First-principles data

When Ba$_{4}$TiFeTa$_{2}$O$_{12}$ (I4/mmm) is calculated with WC, the net spin moment is 0.21 μ_B/atom.
When a free-standing 2D crystal of ordered PbSe$_{0.125}$S$_{0.875}$ is calculated with GGA-PBEsol (remark: doubtful: the cell and its end members may not have kept one structure), the mixing enthalpy ΔH$_{mix}$ with respect to PbSe and PbS in the same 2D structure is 2.742 meV per atom.
When a Cd$_\text{In}$ center in InBN$_{2}$ (P-4m2) (1 out of 8) is calculated with GGA-PBE (remark: doubtful: the moment doesn't fit the electron count, so bands are partly filled on this k-mesh), the net μ$_{spin}$ per cell is 0.810 μB and the maximum local spin moment is 0.100 μB.
When a neutral C-on-In antisite in Nb2InC MAX phase (P63/mmc) (32-atom cell) is calculated with GGA-PBE, the average outward displacement of the defect's nearest neighbors is -0.025 angstrom and the largest atomic shift in the host crystal is 0.103 angstrom.
When LaCo$_{2}$C$_{2}$ (lanthanum cobalt carbide) (I4/mmm) is calculated with r2SCAN meta-GGA, the electronic density of states near the Fermi level (within about 0.4 eV) is 0.468 states/eV per atom.
When the (110) Pd surface (Fm-3m) (12.5-Å-thick slab) is calculated with AM05 (remark: doubtful: the run may have ended in a false, metastable or unconverged electronic or spin state), the WF is 4.92 eV. When it is measured, the work function is 5.07 eV (single crystal, (110) face, recommended from several methods).
We ran GGA-PBE on the (11-20) CuPt-ordered In$_{0.5}$Al$_{0.5}$P surface (4.0-Å-thick slab) and found that its computed band gap E$_{g}$ is 2.08 eV. As measured, In0.5Al0.5P (zincblende random alloy, F-43m) has a smallest direct gap of 2.6 eV (film, low-temperature optical absorption).
We ran r2SCAN meta-GGA on a Fe$_\text{Ti}$ center (site 2 of 2) in Ti$_{2}$HfCN$_{2}$ (Imm2) (1 out of 10) and found that its electronic density of states near the Fermi level (within about 0.4 eV) is 0.323 states/eV per atom, its spin polarization near the Fermi level is -10.04 %, its net μ$_{spin}$ per cell is 3.819 μB and its maximum local spin moment is 3.289 μB.
We ran GGA-PBE on a V$_\text{Nb}^{×}$ center in HfZrNb$_{2}$O$_{8}$ (hafnium zirconium niobium oxide) (Pmm2) (supercell size: 24 atoms) and found that its electronic density of states near the Fermi level (within about 0.4 eV) is 0.217 states/eV per atom.
We ran GGA-PBE on ZrSn2SiO8 (Cm) and found that its CBM effective mass is 1.15 mₑ.
When a V$_\text{Te}^{×}$ center in rock-salt GaTe (32-atom cell, Ga-rich growth conditions) is calculated with GGA-PBEsol (remark: doubtful), the defect formation enthalpy ΔH$_{f}$ is 1.37 eV.
When the (001) surface of sylvite (KCl) (9.4-Å-thick slab) is calculated with HSE06 hybrid DFT, the computed band gap E$_{g}$ is 6.19 eV. When bulk KCl (rocksalt, Fm-3m) is measured, the band gap is 8.4 eV.
We ran optB88-vdW on a Sb$_\text{Nb}$ center in NbMoS$_{4}$ (niobium molybdenum sulfide) (P-6m2) (doped at 1 in 4, biaxially strained by +3% in the (0001) plane) and found that its electronic density of states near the Fermi level (within about 0.4 eV) is 0.238 states/eV per atom.
We ran GGA-PBEsol on the (010) ordered Mo$_{0.75}$W$_{0.25}$Si$_{2}$ surface (Immm) (7.9-Å-thick slab) and found that its WF is 4.48 eV.
We ran r²SCAN+D3(BJ) on a free-standing 2D crystal of ordered In$_{0.5}$Ga$_{0.5}$Se (P-3m1) (1-layer-thick film) (remark: doubtful) and found that its electron affinity (EA) is 4.33 eV.
When a Ga$_\text{Sb}^{×}$ center in zinc-blende GaSb (F-43m) (32-atom cell, Sb-rich growth conditions) is calculated with PBEsol+D3(BJ) (remark: doubtful: it includes the strain energy of another functional's geometry), the defect formation enthalpy ΔH$_{f}$ is 1.11 eV.